Formula & Symmetry & Case & Theory & Remark & Result & experiment \\
\hline
Mg$_2$BN$_2$Br & C2/c & - & B3LYP & - & frequency of the lowest Γ-point optical mode (negative values denote imaginary frequencies) 65.78 1/cm & - \\
Mg2NF & R-3m & - & PBEsol & - & compression modulus 100 GPa & - \\
KGaO2 & Pna21 & - & HSE06 & - & frequency of the lowest Γ-point optical mode (negative values denote imaginary frequencies) 64.96 1/cm & - \\
Cs$_2$PbZnF$_6$ (cesium lead zinc fluoride) & Fm$\bar{3}$m & - & optB88-vdW & - & average volume per atom 18.7 Å³/atom & - \\
Sc2ZnO4 & R3m & - & SCAN & doubtful: it includes the strain energy of another functional's geometry & ΔE$_f$ -3.17 eV atom⁻¹ & - \\
Cs2BaCd2Se4 & C2/m & +1.2% uniaxial strain along [100] & PBEsol & - & elastic strain energy 0.617 meV/atom; σ$_{uniaxial}$ (tensile > 0) 0.478 GPa & - \\
NbRuBi intermetallic & F$\bar{4}$3m & - & HSE06 & - & C44 52.58 GPa; ν$_H$ 0.346; isotropic aggregate V$_P$ 4.804 km s⁻¹; v$_t$ (polycrystal) 2.329 km s⁻¹; Debye temperature (elastic) 286.3 K & - \\
monoclinic WO$_3$ & P2$_1$/c & - & r2SCAN & - & average volume per atom 13.5 Å³/atom & volume = 13.22 Å³/atom (diffraction) \\
Au$_4$S$_4$I$_3$Br & P1 & - & PET-MAD-S 1.6+D3(BJ) (machine-learned potential) & - & isotropic shear modulus μ (Hill approximation) 12.30 GPa; VRH-averaged elastic modulus E 31.22 GPa; max. Γ phonon freq. (computed cell) 405.6 1/cm; ΔE$_{mix}$ vs. P$\bar{1}$ AuSBr and P$\bar{1}$ AuSI 0.267 meV/atom; ν$_H$ 0.269; isotropic aggregate V$_P$ 2.389 km s⁻¹ & - \\
Ag$_2$Al$_2$SeS$_3$ & C2 & - & rMS-RPBEl & - & average volume per atom 22.5 Å³/atom & - \\
Ti3Pt2Ga & P4/mmm & - & PBEsol & - & average volume per atom 15.0 Å³/atom & - \\
Ru$_3$RhSn$_8$ intermetallic & P422 & - & PBEsol & - & isotropic aggregate V$_P$ 4.780 km s⁻¹; v$_t$ (polycrystal) 2.616 km s⁻¹; Debye temperature (elastic) 324.0 K & - \\
CO2 & P42/mnm & at 2 GPa & PBEsol+D3(BJ) & without LO-TO splitting & top zone-centre optical mode 2341 1/cm & CO2 (alpha-CO2 (cubic), Pa-3): highest zone-centre phonon = 2344 cm⁻¹ (film, 65 K, infrared transmission spectroscopy) \\
Pb$_3$CdS$_2$Se$_2$ & R3m & uniaxial [11$\bar{2}$0] strain of -4.5% & PET-OMAD-S (machine-learned potential) & without LO-TO splitting & top zone-centre optical mode 236 1/cm & - \\
K$_3$InBr$_4$ (potassium indium bromide) & I4/mmm & biaxial ε$_∥$ = +3.6%, (001) plane & LDA & - & average volume per atom 34.7 Å³/atom & - \\
Ti$_4$AlN$_2$S & P$\bar{6}$m2 & - & r2SCAN-L & - & DOS within ~0.2 eV of E$_F$ 0.519 states/eV per atom & - \\
Li$_5$AuCu$_4$ intermetallic & Cmmm & - & LDA & - & DOS within ~0.2 eV of E$_F$ 0.307 states/eV per atom & - \\
BeCdGe2P4 & I-4 & - & HSE06 & - & calculated bandgap energy 1.72 eV & - \\
Cs$_2$NaIrCl$_6$ (cesium sodium iridium chloride) & Fm$\bar{3}$m & uniaxial [110] strain of +1.6% & r2SCAN & - & average volume per atom 27.6 Å³/atom & - \\
CuAlTe2 & P-4m2 & - & PBEsol & - & average volume per atom 26.8 Å³/atom & - \\
SrTlGaP$_2$ (strontium thallium gallium phosphide) & C2/m & - & PBEsol & doubtful: it relaxed to a cell whose proportions differ from the given one's by over 8% & ΔE$_f$ -0.53 eV atom⁻¹ & - \\
Cd$_6$TeSe$_5$ & P31m & - & PET-MAD-S 1.6 (machine-learned potential) & - & average volume per atom 29.9 Å³/atom & - \\
TiNi$_2$Pb intermetallic & Fm$\bar{3}$m & - & HSE06 & - & DOS within ~0.2 eV of E$_F$ 0.376 states/eV per atom; average electron speed at the Fermi level 4.967 10⁵ m/s; isotropic shear modulus μ (Hill approximation) 40.74 GPa; VRH-averaged elastic modulus E 112.6 GPa; C11 186.2 GPa; C12 145.8 GPa & - \\
YAlGa & P-6m2 & on the lattice of YAlSi & PBEsol & - & resistivity ρ at 300 K 23.5 micro-ohm cm & - \\
In$_4$Sn intermetallic & C2/m & biaxial ε$_∥$ = -1.5%, (001) plane & r2SCAN & - & average volume per atom 26.2 Å³/atom & - \\
δ′-NbN & P6$_3$/mmc & uniaxially strained by +1.5% along [1$\bar{1}$00], zero transverse strain & r2SCAN & - & DOS within ~0.2 eV of E$_F$ 0.189 states/eV per atom; average electron speed at the Fermi level 4.493 10⁵ m/s; elastic strain energy 4.526 meV/atom; σ$_{uniaxial}$ (tensile > 0) 8.902 GPa & - \\
wurtzite Si$_{0.5}$Ge$_{0.5}$ & - & +2.4% biaxial strain in (0001), no Poisson relaxation & HSE06 & - & calculated bandgap energy 0.74 eV & Si0.5Ge0.5 (alloy, amorphous): optical gap = 1.45 eV (film, hydrogenated a-Si,Ge:H, about 50 at.% Ge, glow discharge, Tauc plot) \\
TiV$_2$ intermetallic & I4/mmm & - & WC & - & DOS within ~0.2 eV of E$_F$ 1.518 states/eV per atom; average electron speed at the Fermi level 2.704 10⁵ m/s & - \\
TiPtSi (titanium platinum silicide) & F$\bar{4}$3m & pressurized to 8 GPa & PET-OMAD-S (machine-learned potential) & - & average volume per atom 15.9 Å³/atom & - \\
Y$_2$HfP$_3$ (yttrium hafnium phosphide) & I4/mmm & - & r2SCAN & doubtful: two programs disagree under PBEsol & ΔE$_f$ -1.69 eV atom⁻¹ & - \\
CaSn$_2$Te$_3$ (calcium tin telluride) & P$\bar{3}$m1 & - & MS0 & - & ΔE$_f$ -0.70 eV atom⁻¹ & - \\
CuAgB$_2$S$_4$ & I$\bar{4}$ & - & r2SCANh & - & average volume per atom 15.1 Å³/atom & - \\